Calculated properties

[r²SCAN] cubic GaPd2Cu in Fm-3m: mean atomic volume = 14 Å3/atom
[rMS-RPBEl] tetragonal NaRbSe in P4/nmm: mean atomic volume = 38 Å3/atom
[PBEsol] tetragonal FrCs4HBr4 in I4/m, under uniaxial strain of +3% in the [100] direction: mean atomic volume = 45 Å3/atom
[r²SCAN] MgF2 in Pa-3: mean atomic volume = 10 Å3/atom; vs experiment: MgF2 (P42/mnm): volume = 10.88 Å³/atom (diffraction)
[PBEsol] cubic Ba2LaSbO6 in Fm-3m: mean atomic volume = 16 Å3/atom
[EAM (force field)] cubic Cu3Ti in Fm-3m: mean atomic volume = 14 Å3/atom
[LDA] stannite Cu2CdSnSe4, (100) plane strained biaxially by -3.6%: mean atomic volume = 23 Å3/atom; vs experiment: unstrained Cu2CdSnSe4 (I-42m): volume = 24.26 Å³/atom (diffraction)
[MEAM (force field)] Pt, under uniaxial strain of +1% in the [001] direction: mean atomic volume = 15 Å3/atom; vs experiment: unstrained Pt (Fm-3m): volume = 15.09 Å³/atom (diffraction)
[mBEEF] Ti4O in Pm-3m: mean atomic volume = 14 Å3/atom
[PBEsol] monoclinic Y4Te3SeS3 in C2: mean atomic volume = 27 Å3/atom
[LDA] SiGe in P-6m2: mean atomic volume = 21 Å3/atom
[HSE06] cubic Y4Pd3PtBi4 in P-43m: mean atomic volume = 25 Å3/atom
[r²SCAN] monoclinic ScAlNb2O8 in P2: mean atomic volume = 11 Å3/atom
[r2SCAN+D3(BJ)] Zr2Sn2PtS10 in P-3m1, at 0.5 GPa: mean atomic volume = 22 Å3/atom
[HSE06] orthorhombic Ga2NAs in Pmc21: mean atomic volume = 16 Å3/atom
[r2SCAN+D3(BJ)-ATM] monoclinic Cu3AsTe2Se2 in C2: mean atomic volume = 24 Å3/atom
[PET-MAD-S 1.6 (machine-learned potential)] K2SnZn2Te4 in C2/m: mean atomic volume = 33 Å3/atom
[r²SCAN] monoclinic Sr3N2 in C2/m: mean atomic volume = 21 Å3/atom
[HSE06] tetragonal Sc2Zr2CoNiZn2 in I4mm, at 8 GPa: mean atomic volume = 16 Å3/atom
[MACE-MPA-0 (machine-learned potential)] Sn2Se in P63/mmc: mean atomic volume = 27 Å3/atom
[PBEsol] Pd2CuIn in I4/mmm: mean atomic volume = 15 Å3/atom
[N12] A15 Mo3Sn in Pm-3n: mean atomic volume = 16 Å3/atom
[HSE06] cubic CoIn in Pm-3m (remark: doubtful): mean atomic volume = 17 Å3/atom
[PBEsol] orthorhombic Li2SnGeTe4 in Fmm2 (remark: doubtful: it relaxed to a cell whose proportions differ from the given one's by over 8%): mean atomic volume = 30 Å3/atom
[PBEsol] RbLiHgTe in F-43m: mean atomic volume = 30 Å3/atom
[LDA] rhombohedral KZn2BSe3Cl2 in R32: mean atomic volume = 24 Å3/atom
[GFN1-xTB (tight binding)] tetragonal InGaN2 in I-42d, (001) plane strained biaxially by -1%: mean atomic volume = 15 Å3/atom
[r2SCAN+SOC] B3Al2P2Sb3 in R3m: mean atomic volume = 19 Å3/atom
[HISS] orthorhombic Co2NbSi2 in Fmmm: mean atomic volume = 12 Å3/atom
[MACE-MPA-0 (machine-learned potential)] trigonal BaPbBO3Br in P3, (0001) plane strained biaxially by +1.2%: mean atomic volume = 25 Å3/atom
[PBEsol] orthorhombic Sc4As3S in Cmmm, (001) plane strained biaxially by +2%: mean atomic volume = 20 Å3/atom
[PET-OMat-S (machine-learned potential)] cubic TiIrCoAl in F-43m: mean atomic volume = 14 Å3/atom